Calculations on Na₃Y₃Se₅S in Cm with r²SCAN yield a V/N of 25.1 Å^3/atom.

Calculations on half-Heusler ScNiBi (under biaxial strain of -2.4% in the (001) plane) with GGA-PBE yield a lowest zone-centre optic mode frequency (negative when imaginary) of 170.9 cm-1.

With GGA-PBEsol, we obtain for ordered Zr₀.₅Ti₀.₅O₂ in Cm (under biaxial strain of +2% in the (001) plane) a lattice constant a of 12.91 Å, a b of 3.972 Å, a lattice parameter c of 9.005 Å, a ρ of 4.164 g/cm^3, a mean NN distance of 1.903 Å and a shortest bond length from O to its first coordination sphere of 1.758 Å. Measurements on unstrained Zr0.5Ti0.5O2 (orthorhombic, Pbcn) find a density of 5.15 g/cm³ (theoretical density from unit cell).

Calculations on NiSi2 in Fm-3m with GGA-PBE yield a V/N of 13.5 Å^3/atom. Experiment gives it a volume of 13.17 Å³/atom (diffraction).

With SevenNet-0 (machine-learned potential), we obtain for L12 ScPt3 in Pm-3m a Voigt–Reuss–Hill shear modulus of 42.00 GPa, a Young's modulus E in the Hill approximation of 116.7 GPa, a C11 of 231.8 GPa, a C12 of 146.2 GPa, a C44 of 41.49 GPa and a ν_VRH of 0.389.

Calculations on TaNb2C3 in Amm2 with GGA-PBE yield a ρ of 9.586 g/cm^3, a mean NN distance of 2.270 Å, a lattice constant a of 2.876 Å, a b of 3.055 Å, a lattice parameter c of 15.88 Å and an average of the 6 shortest interatomic distances from the C site of 2.276 Å.

With r²SCAN, we obtain for beta-Si3N4 in P63/m (started as P63/m) a ⟨ε∞⟩ of 4.038. In experiments on Si3N4 (P63/m), the electronic permittivity is 4.

Calculations on 1T-SnSSe with r2SCAN+D3(BJ) yield a calculated smallest direct gap of 1.631 eV.

With GGA-PBE, we obtain for YSc₃InN₅ in Cm a harmonic average of the effective mass of holes over crystal directions of 0.621 mₑ.

Calculations on MgAgHgSn in F4̄3m with r²SCAN yield a near-Fermi-level density of states (DOS, window half-width ≈ 0.2 eV) of 0.462 states/eV per atom and an average vF of 10.70 10⁵ m/s.

Calculations on HfNbO₄ in P2₁ with TPSS (remark: doubtful: it includes the strain energy of another functional's geometry) yield a ΔHf of -3.04 eV/atom.

With GGA-PBEsol, we obtain for Ti3Mo5 in C2/m (on the lattice of W3Mo5) a near-Fermi-level density of states (DOS, window half-width ≈ 0.2 eV) of 1.093 states/eV per atom.